First-principles data

| Formula | Space group | Case | Method | Remark | Result | experiment |
|---|---|---|---|---|---|---|
| Au₄Pt | I4/m | biaxially strained by +1.5% in the (100) plane | DFT-LDA | without LO-TO splitting | highest phonon wavenumber at q = 0 (without LO–TO splitting) 167 1/cm | - |
| ordered Hf₀.₅Zr₀.₅Se₁.₅Te₀.₅ | P3m1 | - | rVV10 | - | V/N 27.3 Å³/atom | - |
| ZnMoO4 | I41/a | - | r²SCAN | - | V/N 11.2 Å³/atom | ZnMoO4 (P-1): volume 14.27 Å³/atom (diffraction) |
| ordered Ga₀.₄Al₀.₆N | I4/mmm | strained +2.4% in shear between [110] and [001] | HSE | - | calculated minimum direct band gap 4.171 eV | Ga0.4Al0.6N (alloy, wurtzite, P63mc): band gap 4.72 eV (film, 295 K, optical transmission) |
| Sn2GeSi | Pmm2 | - | GGA-PBEsol | without LO-TO splitting | highest phonon wavenumber at q = 0 (without LO–TO splitting) 337 1/cm | - |
| LiCu2BiS4 | I-42m | -0.75% biaxial strain in the (001) plane | HSE | doubtful | calculated electronic band gap 0.25 eV | - |
| ordered PbS₀.₂Se₀.₆Te₀.₂ | R3m | - | GGA-PBEsol | - | lattice constant a 4.334 Å; cell parameter along the c axis 53.05 Å; mass per unit volume 8.271 g/cm^3; mean nearest-neighbor separation 3.040 Å | - |
| BaS₂Se₂Tl₂ | Cccm | - | GGA-PBEsol | - | E_form -0.75 eV/atom | - |
| HfO₇Si₂V | C2 | - | GGA-PBEsol | doubtful | harmonic mean of the directional hole effective masses 7.199 m_e | - |
| Au₄Cu₂Ni | I4/mmm | - | GGA-PBEsol | - | bulk modulus K 159 GPa | - |
| InGa2AlSb2As2 | Cm | - | DD-PBE0 | - | calculated electronic band gap 0.53 eV | - |
| BiRhS | P2₁3 | - | GGA-PBEsol | without LO-TO splitting | highest phonon wavenumber at q = 0 (without LO–TO splitting) 311 1/cm | - |